Simulation summary

With EAM (force field), we obtain for β-TiCu$_{3}$ (-1% uniaxial strain along [010]) a lowest zone-centre optic mode frequency (negative when imaginary) of 75.79 cm⁻¹.
With DFT-HSE06, we obtain for trigonal Ga$_{2}$AlAs$_{3}$ (space group P3m1) (+3.6% biaxial strain in the (0001) plane) a unit-cell parameter a of 4.153 angstrom, a cell length c of 19.54 angstrom, a crystallographic density D$_{x}$ of 4.451 g cm⁻³, an average nearest-neighbor distance of 2.479 angstrom, a distance from aluminum to the closest atom in its first coordination shell of 2.477 angstrom and a maximum distance from Al to its first-shell neighbors of 2.516 angstrom.
Calculations on cubic SrTiIrGa (space group F$\bar{4}$3m) with MACE-MPA-0 (machine-learned potential) yield a lowest zone-centre optic mode frequency (negative when imaginary) of 95.49 cm⁻¹.
With DFT-HSE06, we obtain for orthorhombic CaSn$_{2}$Pb$_{2}$S$_{5}$ (space group Imm2) a crystallographic density D$_{x}$ of 5.596 g cm⁻³, an average nearest-neighbor distance of 2.864 angstrom, a unit-cell parameter a of 4.136 angstrom, a lattice parameter b of 5.864 angstrom, a cell length c of 20.85 angstrom and an average nearest-neighbor distance around Pb (CN = 6) of 2.965 angstrom.
With DFT-PBEsol, we obtain for hexagonal KAs$_{4}$O$_{6}$I (space group P6/mmm) a bulk modulus K of 38 GPa.
Calculations on tetragonal Ag$_{2}$CdTiTe$_{4}$ (space group I$\bar{4}$2m) with DFT-PBEsol yield a bulk modulus K of 48 GPa.
Calculations on monoclinic YAgTe$_{2}$ (space group P2/m) with PET-OMat-S+D3(BJ) (machine-learned potential) yield a bulk modulus K of 39 GPa.
With DFT-r2SCAN, we obtain for trigonal BaTa$_{2}$O$_{6}$ (space group P$\bar{3}$1m) (+3% biaxial strain in the (11-20) plane, other dimensions held) an energy difference ΔE with respect to the unstrained lattice of 17.38 meV atom⁻¹ and a mean in-plane stress σ$_{∥}$ (positive = tensile) of 5.539 GPa.
With vdW-DF2, we obtain for monoclinic InAl$_{2}$As$_{2}$Sb (space group Cm) a volume per atom of 30 Å^3/atom.
With DFT-HSE06, we obtain for tetragonal YZnCuSi$_{2}$ (space group I$\bar{4}$m2) a C$_{33}$ of 178.5 GPa, a C$_{44}$ of 58.80 GPa, a Voigt-Reuss-Hill Poisson ratio ν$_{VRH}$ of 0.264, an isotropic aggregate V$_{P}$ of 5.718 km s⁻¹, a polycrystalline shear wave velocity of 3.236 km s⁻¹ and a Debye temperature derived from elastic moduli of 420.9 K.
With DFT-r2SCAN, we obtain for cubic Ba$_{2}$AuP (space group Fm$\bar{3}$m) (-0.75% biaxial strain in the (111) plane) an ε$_{s}$ of 32.
Calculations on Ba2AlTaO6 (space group Fm-3m) with DFT-PBEsol (remark: doubtful) yield a directional harmonic mean hole mass ⟨1/m$_{h}$*⟩⁻¹ of 1.190 m_0.
Calculations on rhombohedral Na$_{4}$BaP$_{2}$ (space group R$\bar{3}$m) with DFT-PBEsol (remark: doubtful) yield an ε$_{s}$ of 23.
Calculations on MoCu3 (space group Pmmm) with PET-OMat-S (machine-learned potential) yield a lowest zone-centre optic mode frequency (negative when imaginary) of 79.40 cm⁻¹.
With DFT-PBEsol, we obtain for LaAlWO6 (space group P312) a lowest zone-centre optic mode frequency (negative when imaginary) of 101.7 cm⁻¹, an average high-frequency dielectric constant of 4.523 and a long-wavelength index of refraction (isotropic average) of 2.127.
Calculations on cubic Sr$_{6}$ZrO$_{8}$ (space group Fm$\bar{3}$m) (+3% uniaxial strain along [111]) with DFT-r2SCAN yield a lowest zone-centre optic mode frequency (negative when imaginary) of 62.46 cm⁻¹, an average high-frequency dielectric constant of 3.382, a long-wavelength index of refraction (isotropic average) of 1.839 and an optical anisotropy Δn (n$_{e}$ − n$_{o}$) of 0.014.
With Stillinger-Weber (force field), we obtain for rhombohedral CdHgZn$_{3}$Te$_{5}$ (space group R3m) a bulk modulus K of 49 GPa.
With TPSS, we obtain for L21 TaCo$_{2}$Al a net magnetization of 0.5 μ_B/atom. When it is measured, the saturation moment per atom is 0.375 μB.
With DFT-HSE06, we obtain for rhombohedral HfCuPd$_{3}$Zn (space group R3m) a volume per atom of 16 Å^3/atom.
Calculations on MAX-phase Nb$_{2}$GaC (+2.4% biaxial strain in the (11-20) plane) with DFT-HSE06 yield a calculated band gap E$_{g}$ of 0.0 eV.
With DFT-PBEsol, we obtain for TaWSi2As2 (space group P4mm) a calculated band gap E$_{g}$ of 0.0 eV.
Calculations on monoclinic LuWO$_{4}$ (space group P2/c) (+2.4% biaxial strain in the (010) plane, other dimensions held) with DFT-r2SCAN yield an average nearest-neighbor distance of 1.975 angstrom, a distance from lutetium to the closest atom in its first coordination shell of 2.248 angstrom and a maximum distance from Lu to its first-shell neighbors of 2.314 angstrom.
With MS0, we obtain for monoclinic NaSr$_{2}$LaTe$_{4}$ (space group P2/m) a formation energy from the elements of -1.7 eV atom⁻¹.
With DFT-HSE06, we obtain for monoclinic Co$_{2}$SbAsSe$_{2}$ (space group P2$_{1}$) (remark: without LO-TO splitting) a highest-frequency Γ mode without LO–TO splitting of 324 cm⁻¹.